Simulation summary

We ran PET-OMat-S (machine-learned potential) on ordered AgGaS₀.₅Se₁.₅ (P1) (P1 configuration, 67% heteroatomic pairs) and found that its V/N is 24.8 Å³/atom.

We ran r2SCAN meta-GGA on TaTiSi4 (P2/c) (-0.75% biaxial strain in the (100) plane) and found that its V/N is 14.0 Å³/atom.

When CoZr₃Hf₃Sb₂ (P6̄2m) is calculated with DFT (PBEsol), the V/N is 20.3 Å³/atom.

We ran PET-OMat-S (machine-learned potential) on CoFe₆Ge (P4/mmm) and found that its V/N is 11.7 Å³/atom.

When Pd₂TaMg (Cmmm) is calculated with DFT (PBEsol), the V/N is 15.7 Å³/atom.

When AlV₂C MAX phase (P6₃/mmc) ((101̄0) in-plane biaxial strain of +0.75%) is calculated with SevenNet-l3i5 (machine-learned potential), the V/N is 12.2 Å³/atom.

We ran r2SCAN meta-GGA on Cd5Sn3 (P4/mmm) and found that its V/N is 24.1 Å³/atom.

When Sn₂C₇Si (Cm) is calculated with PET-OMAD-S (machine-learned potential), the V/N is 10.2 Å³/atom.

We ran PET-MAD-S 1.6+D3(BJ) (machine-learned potential) on SnS₂ (R3̄m) ((101̄0) in-plane biaxial strain of +1%) and found that its V/N is 23.3 Å³/atom.

We ran vdW-DF3-opt1 on Li₂TeCl₆ (P3̄1m) (P3̄1m configuration, 67% heteroatomic pairs) and found that its V/N is 22.6 Å³/atom.

When ordered Hg₀.₃₇₅Mg₀.₆₂₅S₀.₈₇₅Se₀.₁₂₅ (P3m1) is calculated with HSE06 hybrid DFT, the V/N is 24.4 Å³/atom.

We ran rVV10 on Sn₆H₁₆O₄P₂ (P1̄) ((100) in-plane biaxial strain of +1.5%) (remark: doubtful: it relaxed to a cell whose proportions differ from the given one's by over 8%) and found that its V/N is 15.2 Å³/atom.

We ran SCAN on BeZnSn2As4 (I-42m) and found that its V/N is 23.6 Å³/atom.

We ran DFT (PBEsol) on Lu₂SiSe (R3̄m) and found that its V/N is 22.1 Å³/atom.

When C15 Co₂Hf (Fd3̄m) is calculated with PET-OMat-S (machine-learned potential), the V/N is 13.5 Å³/atom. Measurements on it find a volume of 13.68 Å³/atom (diffraction).

When C₁₅H₁₀O₂ (P1̄) (pressurized to 0.5 GPa) is calculated with HSE06+D3(BJ) (remark: doubtful: the cell isn't fully relaxed), the V/N is 9.0 Å³/atom. Experimentally, C15H10O2 (P-1) at ambient pressure has a volume of 9.78 Å³/atom (296 K, diffraction).

We ran MACE-MPA-0 (machine-learned potential) on ordered Si₀.₅Ge₀.₅ (P6̄m2) and found that its V/N is 21.8 Å³/atom.

We ran DFT (PBEsol) on Mg₄Sr₄Ba (I4/mmm) and found that its V/N is 38.6 Å³/atom.

We ran DFT (PBEsol) on NiScNS (P4/mmm) and found that its V/N is 12.6 Å³/atom.

When β-Y2Si2O7 (C2/m) is calculated with DFT (PBEsol), the V/N is 13.0 Å³/atom. Experimentally, Y2Si2O7 (C2/m) has a volume of 12.92 Å³/atom (280 K, diffraction).

We ran WC on V7Ni (Im-3m) and found that its V/N is 12.7 Å³/atom.

We ran HSE06 hybrid DFT on WNb₂ZrC₄ (R3m) and found that its V/N is 11.2 Å³/atom.

We ran Stillinger-Weber (force field) on ordered Cd₀.₄Hg₀.₂Zn₀.₄Te (R3m) (R3m configuration, 40% heteroatomic pairs) and found that its V/N is 31.5 Å³/atom.

We ran HSE06 hybrid DFT on TaNb2Cr2N5 (Imm2) (at 15 GPa) and found that its V/N is 9.5 Å³/atom.